{"formula": "α-silicon nitride", "case": "uniaxial strain ∥ [1-100]: -1%", "xc": "GGA-PBEsol", "atomic volume [A^3/atom]": 10, "experiment": "unstrained Si3N4 (P31c): volume = 10.49 Å³/atom (diffraction)"}
{"formula": "ordered Mg0.4Cd0.4Hg0.2S", "sg": "P3m1, no. 156", "case": "cell parameters taken from Mg2Cd2HgSe5", "xc": "GGA-PBE", "computed Eg [eV]": 0.5}
{"formula": "ordered Hf0.5Ti0.5CuGe", "sg": "I4mm, no. 107", "xc": "GGA-PBEsol", "computed Eg [eV]": 0.0}
{"formula": "ScYAl2N4", "sg": "P2/m, no. 10", "xc": "GGA-PBEsol", "shortest N–X distance (X in the first shell) [Å]": 2.087, "longest N bond length in the first coordination shell [Å]": 2.298}
{"formula": "PbSnSeTe", "sg": "P4/mmm, no. 123", "case": "+2.4% [110]/[001] shear strain", "xc": "LDA", "strain energy [meV atom⁻¹]": 0.964, "shear stress τ [GPa]": 0.443}
{"formula": "iron carbide", "sg": "Pnma, no. 62", "case": "+1.5% (100) biaxial strain", "xc": "WC", "net spin moment [Bohr magnetons per atom]": 1.3, "experiment": "unstrained Fe3C (cementite, Pnma): saturation moment per atom = 1.2 μB (291 K, average per Fe atom at 18 C)"}
{"formula": "ordered BaSn0.5Ge0.5S2", "case": "isolated sheet", "xc": "LDA", "lattice constant a [Å]": 4.104, "unit cell dimension b [Å]": 4.502, "mean nearest-neighbour (NN) spacing [Å]": 2.692, "z_max − z_min of the atomic positions [Å]": 8.745}
{"formula": "zinc chloride", "sg": "R-3m, no. 166", "xc": "LDA", "atomic volume [A^3/atom]": 20, "experiment": "ZnCl2 (P21/c): volume = 25.10 Å³/atom (diffraction)"}
{"formula": "YRh3C", "sg": "Pm-3m, no. 221", "case": "uniaxial strain ∥ [111]: +1.5%", "xc": "LDA", "remark": "without LO-TO splitting", "highest phonon wavenumber at q = 0 (without LO–TO splitting) [cm^-1]": 419}
{"formula": "Pb2SnSeTe2", "sg": "P-3m1", "xc": "PET-OMat-S (machine-learned potential)", "compression modulus [GPa]": 41}
{"formula": "Sr2MnNiO6", "sg": "P4/mmm, no. 123", "xc": "HSEsol", "remark": "doubtful", "net spin moment [Bohr magnetons per atom]": 0.4}
{"formula": "wurtzite gallium phosphide", "case": "uniaxial strain ∥ [11-20]: +1%", "xc": "GGA-PBEsol", "strain energy [meV atom⁻¹]": 0.787, "uniaxial stress (tension positive) [GPa]": 1.374}